Computed values

AlB2-type TaB₂, at 2 gigapascals; PET-OMAD-S (machine-learned potential); atomic volume 9.0 A^3/atom [measured: TaB2 (P6/mmm) at ambient pressure: volume 8.81 Å³/atom (diffraction)]
rock-salt TiC (Fm-3m); SCAN; atomic volume 10.1 A^3/atom [measured: volume 10.13 Å³/atom (diffraction)]
alpha-MoB₂; r2SCAN meta-GGA; atomic volume 8.7 A^3/atom [measured: volume 8.27 Å³/atom (diffraction)]
NaH (Fm-3m); DFT (PBE); atomic volume 14.2 A^3/atom [measured: volume 14.53 Å³/atom (diffraction)]
rock-salt SnSb (Fm-3m); r2SCAN meta-GGA; atomic volume 28.9 A^3/atom [measured: volume 28.79 Å³/atom (diffraction)]
ordered Ta₀.₅Nb₀.₅Ru (P4/mmm); PET-OMAD-S (machine-learned potential); atomic volume 15.6 A^3/atom
rocksalt InTe, biaxial ε∥ = -1%, (111) plane; r2SCAN meta-GGA; atomic volume 29.9 A^3/atom [measured: unstrained InTe (Fm-3m): volume 29.22 Å³/atom (diffraction)]
Mo₂NP (P-6m2); DFT (PBE); atomic volume 12.2 A^3/atom